Crystal, Space group, Method, Remark, Result, lab value
LiMnWCl6, C2, r2SCAN+U, the magnetic order is undecided, largest local moment 4.47 μ_B; magnetisation μ0M 0.11 T; energetic preference for ferromagnetism over the lowest-lying alternative ordering -3 meV per magnetic atom, -
CoNiBe₆, P4/mmm, r²SCAN, the magnetic order is undecided, largest local moment 1.07 μ_B; magnetisation μ0M 0.18 T; abs(P(EF)) 16 %; energetic preference for ferromagnetism over the lowest-lying alternative ordering 1.4 meV per magnetic atom, -
MnSbF₈, C2/c, r2SCAN+U+rVV10, the magnetic order is undecided, largest local moment 3.15 μ_B; magnetisation μ0M 0.00 T; energetic preference for ferromagnetism over the lowest-lying alternative ordering 0.0 meV per magnetic atom, -
BeCoF₄, I4̄, r2SCAN+U, the magnetic order is undecided, largest local moment 2.56 μ_B; magnetisation μ0M 0.36 T; energetic preference for ferromagnetism over the lowest-lying alternative ordering 0.0 meV per magnetic atom, -
YCoAl, Cmcm, r²SCAN, -, largest local moment 1.61 μ_B; magnetisation μ0M 0.00 T; abs(P(EF)) 0.0 %; energetic preference for ferromagnetism over the lowest-lying alternative ordering -26 meV per magnetic atom, -
GaCr₂Se₄, Fd3̄m, PBE, -, largest local moment 2.95 μ_B; magnetisation μ0M 0.47 T; abs(P(EF)) 3 %; energetic preference for ferromagnetism over the lowest-lying alternative ordering 33 meV per magnetic atom, -
V₃O₅F, Pmn2₁, r2SCAN+U+rVV10, the magnetic order is undecided, largest local moment 1.17 μ_B; magnetisation μ0M 0.51 T; abs(P(EF)) 100 %; energetic preference for ferromagnetism over the lowest-lying alternative ordering 0.3 meV per magnetic atom, -
CdMnSe₂, P3m1, r²SCAN, -, largest local moment 4.31 μ_B; magnetisation μ0M 0.00 T; energetic preference for ferromagnetism over the lowest-lying alternative ordering -61 meV per magnetic atom, -
Cr23C6-type Fe23B6, Fm-3m, r²SCAN, -, largest local moment 3.08 μ_B; magnetisation μ0M 2.21 T; abs(P(EF)) 37 %; energetic preference for ferromagnetism over the lowest-lying alternative ordering 51 meV per magnetic atom, saturation magnetisation = 1.696 T
ScV₃O₅, Cm, r2SCAN+U, the magnetic order is undecided, largest local moment 2.05 μ_B; magnetisation μ0M 0.00 T; energetic preference for ferromagnetism over the lowest-lying alternative ordering -218.4 meV per magnetic atom, -
Fe₄Ni₅Ge₃, I4̄m2, PBEsol, -, largest local moment 2.50 μ_B; magnetisation μ0M 0.89 T; abs(P(EF)) 51 %; energetic preference for ferromagnetism over the lowest-lying alternative ordering 62 meV per magnetic atom, -
MgMnO₂(OH)₂, Pm, r²SCAN, -, largest local moment 2.41 μ_B; magnetisation μ0M 0.00 T; energetic preference for ferromagnetism over the lowest-lying alternative ordering -2 meV per magnetic atom, -
SrLaMn₂O₆ (half-doped LSMO), I4/mmm, r²SCAN, -, largest local moment 2.96 μ_B; magnetisation μ0M 0.72 T; abs(P(EF)) 100 %; energetic preference for ferromagnetism over the lowest-lying alternative ordering 16 meV per magnetic atom, -
NiBO3, R-3c, r2SCAN+rVV10, -, largest local moment 1.00 μ_B; magnetisation μ0M 0.29 T; abs(P(EF)) 100 %; energetic preference for ferromagnetism over the lowest-lying alternative ordering 33 meV per magnetic atom, -
CrSbSe₃ (chromium antimony triselenide), Pnma, r2SCAN+rVV10, -, largest local moment 2.91 μ_B; magnetisation μ0M 0.30 T; energetic preference for ferromagnetism over the lowest-lying alternative ordering 1.7 meV per magnetic atom, "saturation moment per atom = 0.6 μB (polycrystal, saturation magnetisation by VSM at 1.8 K)"
ThCr2Si2-type LaCo₂P₂, -, r²SCAN, the magnetic order is undecided, largest local moment 0.70 μ_B; magnetisation μ0M 0.00 T; abs(P(EF)) 0.0 %; energetic preference for ferromagnetism over the lowest-lying alternative ordering -0.5 meV per magnetic atom, "ordered moment = 0.4 μB (tetragonal, for Co), net moment = 0.184 μB/atom (at 2 K, from Arrott plots of the magnetisation, on a single crystal)"
CmBO₃, Pnma, r2SCAN+rVV10, -, largest local moment 6.46 μ_B; magnetisation μ0M 0.00 T; energetic preference for ferromagnetism over the lowest-lying alternative ordering -6 meV per magnetic atom, -
TaMn₄As₄F, I4̄, r2SCAN+rVV10, -, largest local moment 3.96 μ_B; magnetisation μ0M 0.00 T; energetic preference for ferromagnetism over the lowest-lying alternative ordering -104 meV per magnetic atom, -
FeV₂SbO₈, Imm2, r2SCAN+U, -, largest local moment 3.98 μ_B; magnetisation μ0M 0.00 T; energetic preference for ferromagnetism over the lowest-lying alternative ordering -23 meV per magnetic atom, -
Rb₂LiVBr₆, C2/m, r2SCAN+rVV10, the magnetic order is undecided, largest local moment 1.81 μ_B; magnetisation μ0M 0.00 T, -
LiCoFe4O8, R3m, r²SCAN, -, largest local moment 3.57 μ_B; magnetisation μ0M 1.19 T, -
Fe2AsF3, I-4m2, r2SCAN+U, -, largest local moment 3.60 μ_B; magnetisation μ0M 0.00 T; energetic preference for ferromagnetism over the lowest-lying alternative ordering -270 meV per magnetic atom, -
CuMn₂S₃, Cmc2₁, r²SCAN, -, largest local moment 4.00 μ_B; magnetisation μ0M 0.00 T; abs(P(EF)) 0.0 %; energetic preference for ferromagnetism over the lowest-lying alternative ordering -4.5 meV per magnetic atom, -
Fe₂NiB, Pnma, r²SCAN, -, largest local moment 2.51 μ_B; magnetisation μ0M 1.55 T; abs(P(EF)) 36 %; energetic preference for ferromagnetism over the lowest-lying alternative ordering 110 meV per magnetic atom, -
VFeNi2, P4/mmm, r²SCAN, -, largest local moment 2.54 μ_B; magnetisation μ0M 0.22 T; abs(P(EF)) 92 %, -
KLiOs₂O₆, C2/m, r²SCAN, -, largest local moment 0.80 μ_B; magnetisation μ0M 0.00 T; energetic preference for ferromagnetism over the lowest-lying alternative ordering -128 meV per magnetic atom, -
Ag₅Fe₃O₈, R3̄m, r2SCAN+U, -, largest local moment 4.00 μ_B; magnetisation μ0M 0.00 T; energetic preference for ferromagnetism over the lowest-lying alternative ordering -11 meV per magnetic atom, -
LuThPt, Fmmm, r²SCAN, -, largest local moment 0.08 μ_B; magnetisation μ0M 0.04 T; abs(P(EF)) 10 %; energetic preference for ferromagnetism over the lowest-lying alternative ordering 27 meV per magnetic atom, -
YMnSi, P4/nmm, r2SCAN+rVV10, -, largest local moment 3.56 μ_B; magnetisation μ0M 0.00 T; abs(P(EF)) 0.0 %; energetic preference for ferromagnetism over the lowest-lying alternative ordering -173 meV per magnetic atom, -
Rb₂ZnCrF₆, P4/mmm, HSE06, -, largest local moment 3.21 μ_B; magnetisation μ0M 0.00 T; energetic preference for ferromagnetism over the lowest-lying alternative ordering -5 meV per magnetic atom, -
VO, Fm-3m, PBE+U, -, largest local moment 2.19 μ_B; magnetisation μ0M 0.00 T; energetic preference for ferromagnetism over the lowest-lying alternative ordering -280 meV per magnetic atom, -
Eu₄RhPt₃, Pmm2, r²SCAN, -, largest local moment 6.68 μ_B; magnetisation μ0M 1.65 T; abs(P(EF)) 93 %; energetic preference for ferromagnetism over the lowest-lying alternative ordering 5 meV per magnetic atom, -